DFT results

When BiSeCl (space group P63mc) is calculated with PET-OMat-S+D3(BJ) (machine-learned potential), the elastic constant C44 is 8.96 GPa and the Hill-averaged Poisson ratio is 0.286.
In the lab, Sn (I41/amd) shows a Poisson's ratio of 0.36. We ran PET-OMat-S (machine-learned potential) on bct Sn (space group I4/mmm) (remark: doubtful: it relaxed to a cell whose proportions differ from the given one's by over 8%) and found that its elastic constant C44 is 4.00 GPa and its Hill-averaged Poisson ratio is 0.429.
We ran PET-OMat-S (machine-learned potential) on YPt2Ge (space group P63/mmc) and found that its elastic constant C44 is 54.83 GPa, its highest Gamma-point phonon wavenumber of the calculated cell is 172.3 cm⁻¹, its Hill-averaged Poisson ratio is 0.351, its longitudinal wave speed c_L in a polycrystal is 4.027 km/s, its transverse sound velocity v_t of the polycrystalline aggregate is 1.931 km/s and its θ_D from elastic constants is 242.3 K.
We ran SevenNet-l3i5 (machine-learned potential) on ordered ScHf0.5Ti0.5RuCo (space group P4mm) (1 + 1 superlattice) and found that its elastic constant C44 is 28.58 GPa, its Hill-averaged Poisson ratio is 0.386, its longitudinal wave speed c_L in a polycrystal is 5.049 km/s, its transverse sound velocity v_t of the polycrystalline aggregate is 2.179 km/s and its θ_D from elastic constants is 293.5 K.
When Sc2Rh4Ni2BC (space group P4/mmm) (1 + 1 superlattice) is calculated with SevenNet-0 (machine-learned potential), the elastic constant C44 is 17.33 GPa, the Hill-averaged Poisson ratio is 0.408, the longitudinal wave speed c_L in a polycrystal is 5.417 km/s, the transverse sound velocity v_t of the polycrystalline aggregate is 2.133 km/s and the θ_D from elastic constants is 302.5 K.
We ran PET-OMat-S (machine-learned potential) on TaWN (space group P4/nmm) and found that its elastic constant C44 is 130.0 GPa, its highest Gamma-point phonon wavenumber of the calculated cell is 611.3 cm⁻¹, its Hill-averaged Poisson ratio is 0.286, its longitudinal wave speed c_L in a polycrystal is 5.640 km/s, its transverse sound velocity v_t of the polycrystalline aggregate is 3.085 km/s and its θ_D from elastic constants is 439.4 K.
We ran PET-OMat-S (machine-learned potential) on Fe3AlGe2 (space group P4/mmm) and found that its elastic constant C44 is 61.32 GPa, its highest Gamma-point phonon wavenumber of the calculated cell is 350.5 cm⁻¹, its Hill-averaged Poisson ratio is 0.308, its longitudinal wave speed c_L in a polycrystal is 5.949 km/s, its transverse sound velocity v_t of the polycrystalline aggregate is 3.131 km/s and its θ_D from elastic constants is 456.9 K.
We ran PET-OMat-S (machine-learned potential) on Mo2CoPt (space group I4/mmm) and found that its elastic constant C44 is 152.2 GPa, its highest Gamma-point phonon wavenumber of the calculated cell is 227.8 cm⁻¹ and its Hill-averaged Poisson ratio is 0.304.